| Compound | Symmetry | Theory | Average volume per atom [Å³/atom] | observed |
|---|---|---|---|---|
| CdBiO₃ | R3, rhombohedral | DFT-PBEsol | 14 | - |
| Ba₂CP₂Br₂ | C2/m, monoclinic | PET-MAD-S 1.6 (machine-learned potential) | 34 | - |
| Ir₇Al | Immm, orthorhombic | PET-MAD-S 1.6 (machine-learned potential) | 14 | - |
| C40 VGe2 | P6422 | DFT-r2SCAN | 14 | - |
| Ta₂CN | P-6m2, hexagonal | DFT-PBEsol | 11 | - |
| Sc₃Hf₂NbN₆ | C2/m, monoclinic | DFT-PBEsol | 11 | - |
| FrRbK₂Br₄ | P2/m, monoclinic | DFT-PBEsol | 40 | - |
| dicobalt boride | I4/mcm, tetragonal | MACE-MPA-0 (machine-learned potential) | 9 | volume = 8.85 Å³/atom (diffraction) |
| AuCu3-type YbTl₃ | - | DFT-PBEsol | 26 | - |
| InLaGa | P-62m, hexagonal | DFT-PBEsol | 25 | - |
| ordered Hf₂In₀.₅Al₀.₅N | Amm2, orthorhombic | DFT-r2SCAN | 16 | - |
| Y₂HfN₃ | I4/mmm, tetragonal | r2SCAN+SOC | 13 | - |
| divanadium nitride | P4₂/mnm, tetragonal | DFT-PBEsol | 10 | - |
| CuSiP₂ | I-42d, tetragonal | DFT (LDA) | 17 | - |
| Ba₃CaMg | Cmcm, orthorhombic | DFT-r2SCAN | 52 | - |
| Y₄Ag₃Zn | P4/mmm, tetragonal | DFT-PBEsol | 23 | - |